Calculated properties

## ZrICl [Cm]
vdW-DF3-opt1 results
volume: 28 Å³ per atom

## silicon(IV) oxide [P2_1/c]
PBEsol results
volume: 15 Å³ per atom
lab value: SiO2 (P3121): volume 12.56 Å³/atom (diffraction)

## HfSnS2Te2 [P2/m]
rev-vdW-DF2 results
volume: 27 Å³ per atom

## InGa3AsBi3 [Amm2]
PBEsol results
volume: 31 Å³ per atom

## ordered In0.125Ga0.875 [I4/mmm]
HSE06 results
volume: 20 Å³ per atom

## ordered Sn0.25Ge0.5Si0.25C [I-4]
PBEsol results
volume: 12 Å³ per atom

## TeSeF [P-1]
rVV10 results
volume: 23 Å³ per atom

## ordered Ba0.5Sr0.25Ca0.25Te [P2/m]
PET-MAD-S 1.6 (machine-learned potential) results
volume: 39 Å³ per atom

## Ta3In [Pm-3n]
PBEsol results
volume: 18 Å³ per atom

## LuSc3C2F4 [Cm]
PBEsol results
volume: 13 Å³ per atom

## LaIrRhSnP [P4/nmm]
PBEsol results
volume: 18 Å³ per atom

## B1 scandium monoarsenide
PBEsol results
volume: 20 Å³ per atom
lab value: volume 20.39 Å³/atom (diffraction)

## LuAlHF5 [I4mm]
PBEsol+D3(BJ) results
volume: 15 Å³ per atom

## Rb3OI [P6_3/mmc]
HSE06 results
volume: 38 Å³ per atom

## CaAuBi [F-43m]
PET-OMAD-S (machine-learned potential) results
volume: 27 Å³ per atom
lab value: volume 26.80 Å³/atom (diffraction)

## Ni12ZnGe3 [Im-3m]
PBEsol results
volume: 11 Å³ per atom

## Ba2SrAg3O6 [C2/m]
MACE-MPA-0 (machine-learned potential) results
volume: 17 Å³ per atom

## La3Pt4Ge2Si2 [Immm]
PBEsol results
volume: 20 Å³ per atom

## NbP4 [C2/c]
PET-OMAD-S (machine-learned potential) results
volume: 17 Å³ per atom

## Co2AuCu3Sn6 [P312]
r2SCAN results
volume: 19 Å³ per atom

## AuAg4Sn [Pm]
HSE06 results
volume: 19 Å³ per atom

## V3W2Mo3 [Immm]
PBEsol results
volume: 14 Å³ per atom

## CaZnTa2N2O4 [I-42m]
MACE-MPA-0+D3(BJ) (machine-learned potential) results
volume: 12 Å³ per atom

## ordered Zr1.5Ti1.5TaN [Fmmm]
PBEsol results
volume: 16 Å³ per atom